Computed values

r2SCAN gives monoclinic CdSiO<sub>3</sub> (uniaxial strain ε = -1% along [010]) a volume of 12.7 Å³ per atom. In the lab, unstrained CdSiO3 (P21/c) shows a volume of 12.62 Å³/atom (293 K, diffraction). rev-vdW-DF2 predicts that Ti<sub>3</sub>S<sub>3</sub>Se<sub>2</sub>Te (space group P3m1) has a formation energy of -1.10 eV atom⁻¹.